half-Heusler ZrCoAs, -2.4% biaxial strain in the (001) plane / PET-OMat-S (machine-learned potential) / atomic volume: 16.0 A^3/atom
Cu3Au-type NbIr3 / DFT (LDA) / atomic volume: 14.3 A^3/atom [expt.: volume = 14.72 Å³/atom (diffraction)]
RbCl2F (P4/mmm) / DFT (LDA) / atomic volume: 24.4 A^3/atom
ZrV2Mo3 (P2/m) / HISS / atomic volume: 15.5 A^3/atom